Simulation summary

Formula, Symmetry, System, measured, Method, Remark, Result
ordered Ca₂Al₀.₅Ga₁.₅O₅, Fmm2, -, -, DFT-PBEsol, -, mean high-frequency relative permittivity 3.809; orientationally averaged refractive index in the long-wavelength limit 1.952
CaGa₂S₂Se₂, Cccm, -, -, DFT (LDA), doubtful: it includes the strain energy of another functional's geometry, E_form -1.10 eV atom⁻¹
KLi₂Bi, Pmmn, -, -, PET-OMAD-S+D3(BJ) (machine-learned potential), -, bulk modulus 20 GPa
ScTaO4, I41/a, -, -, PBE0, -, calculated energy gap 6.27 eV
SrPdO3, P63mc, -, -, DFT-PBEsol, -, elastic stiffness constant C33 232.2 GPa; elastic stiffness constant C44 1.93 GPa; maximum phonon frequency at Γ (simulation cell) 627.2 cm⁻¹; Voigt-Reuss-Hill Poisson ratio ν_VRH 0.377
CsLi2VO4, I-42m, -, -, DFT (r2SCAN), -, effective mass of electrons 2.95 mₑ
SrAgSCl, P4/nmm, -, -, DFT (r2SCAN), -, effective mass of electrons 0.32 mₑ
Ca₃Ga₃Ge₂SbO₁₄, P321, -, -, DFT (r2SCAN), -, calculated energy gap 3.95 eV
Ti₃Cu₄, I4/mmm, uniaxial [001] strain of -0.5%, "unstrained Ti3Cu4 (I4/mmm): ordered moment 0.17 μB (single crystal, for Ti, 5 K, single-crystal neutron diffraction)", HISS, -, DOS within ~0.2 eV of EF 0.305 states/eV per atom; spin polarisation near the Fermi level 4.79 %; largest atomic spin magnetic moment 0.689 μ_B; E(ε) − E(0) 0.168 meV atom⁻¹; axial stress under uniaxial loading (tensile positive) -0.741 GPa
CaAuAl₄Ge₂, R3̄m, -, -, DFT-PBEsol, -, atomic volume 20.0 Å^3/atom
potassium tellurate(IV), P321, -, K2TeO3 (P-3): volume 20.11 Å³/atom (diffraction), MACE-MPA-0 (machine-learned potential), -, atomic volume 21.4 Å^3/atom
ordered AgIn₀.₅Ga₀.₅Te₂, I4̄, 2 GPa, -, DFT-PBEsol, -, atomic volume 30.2 Å^3/atom
ZnGa₄As₄S, R3m, -, -, PET-OMAD-S (machine-learned potential), -, atomic volume 22.1 Å^3/atom
TaTi₂InB, P4/mmm, -, -, DFT (r2SCAN), -, ρλ figure of merit for c-axis transport 14.41 10⁻¹⁶ Ω m²
Pb₃CdSSe₃, Imm2, ε_biax = -1% in the (001) plane, -, mTASK, -, calculated energy gap 1.57 eV
NbCuAg, P6₃/mmc, -, -, DFT (r2SCAN), -, DOS within ~0.2 eV of EF 0.303 states/eV per atom
Zr2InAl, P4/mmm, -, -, BLYP, -, E_form -0.35 eV atom⁻¹
Ba₂Bi₂O₂Te₃, C2/m, -, -, r2SCAN-L, doubtful, effective mass of electrons 0.31 mₑ
Ba2ZrTaO6, Fm-3m, -, -, TPSS, -, atomic volume 14.4 Å^3/atom
NiPt, Pm3̄m, with the lattice vectors of NiAl, "unstrained Ni0.5Pt0.5 (alloy, Fm-3m): saturation moment per atom 0.22 μB (average moment per atom)", hybrid DFT (HSE06), -, magnetic moment per atom 0.67 μB/atom
ordered K₁.₅Na₁.₅H₂F, Cm, -, -, hybrid DFT (HSE06), -, effective mass of electrons 0.63 mₑ
YMoB₄, P6/mmm, -, -, hybrid DFT (HSE06), -, DOS within ~0.2 eV of EF 0.235 states/eV per atom
Li₂BeSnSe₄, I4̄, -, -, DFT (LDA), -, hole effective mass (harmonic mean over directions) 0.465 mₑ
MgZn₆Se₆Te, R3m, -, -, PET-OMat-S+D3(BJ) (machine-learned potential), -, polycrystalline shear modulus in the Voigt-Reuss-Hill approximation 22.91 GPa; VRH Young's modulus 60.59 GPa; elastic stiffness constant C11 93.21 GPa; elastic stiffness constant C12 39.60 GPa; elastic stiffness constant C13 34.85 GPa; elastic stiffness constant C33 107.8 GPa